DFT results

Formula & Symmetry & System & observed & Method & Remark & Result \\
\hline
Lu-Ag compound LuAg$_{4}$ & I4/m, No. 87 & (101) slab, 10.5 Å thick film & - & DFT-HSE06 & doubtful: it includes the strain energy of another functional's geometry & E$_{surf}$ 1.27 J/m^2 \\
Al$_{2}$SSe$_{2}$(010) surface & Imm2, No. 44 & 11.3 Å thick film & - & DFT-HSE06 & - & E$_{vac}$ − E$_{CBM}$ 3.61 eV \\
Ti-Pt compound TiPt$_{3}$ & I4/mmm, No. 139 & (100) slab, 9.7 Å thick film & TiPt3 (Pm-3m): work function = 5.02 eV (single crystal, (111) face, ultraviolet photoelectron spectroscopy) & DFT (LDA) & - & electron work function 5.10 eV \\
hafnium arsenide HfAs & Cmcm, No. 63 & (110) slab, 10.0 Å thick film & - & HSE12s & - & density of states within about 0.2 eV of the Fermi energy 0.421 states/eV per atom \\
YHOSe & P21/m & (010) surface, 17.8 Å film & - & DFT (LDA) & doubtful: it includes the strain energy of another functional's geometry & E$_{surf}$ 0.81 J/m^2 \\
SeS & P212121 & As substituting for S (site 2 of 2), 1 in 16 & - & r²SCAN+D3(BJ) & - & energy of substitution 0.61 eV \\
calcium silver copper silicide CaAgCuSi$_{2}$ & - & (100)-oriented film, roughly 8 angstroms thick & - & optB88-vdW & - & density of states within about 0.2 eV of the Fermi energy 0.345 states/eV per atom \\
AlGa$_{2}$P$_{2}$Sb & Imm2, No. 44 & - & - & PET-MAD-S 1.6 (machine-learned potential) & - & volume per atom 22.9 Å³ per atom \\
cadmium sulfide CdS & P4$_{2}$/mnm, No. 136 & (110) slab, 17.5 Å thick film & bulk CdS (hexagonal, P63mc): band gap = 2.42 eV & N12-SX & - & calculated smallest direct gap 0.518 eV \\
platinum telluride PtTe & R$\bar{3}$m, No. 166 & Sn substitutional on Pt (Sn$_\text{Pt}$), doped with 25% tin & - & HSE06+D3(BJ) & - & density of states within about 0.4 eV of the Fermi energy 0.435 states/eV per atom \\
Zn-Pt-Ag compound ZnPt$_{20}$Ag$_{15}$ & Cm, No. 8 & - & - & DFT-r2SCAN & - & cell length a 9.333 Å; b 8.351 Å; c lattice constant 14.91 Å \\
Nb-Fe-Sn compound Nb$_{6}$FeSn$_{2}$ & P31m, No. 157 & - & - & DFT-HSE06 & - & density of states within about 0.4 eV of the Fermi energy 0.511 states/eV per atom \\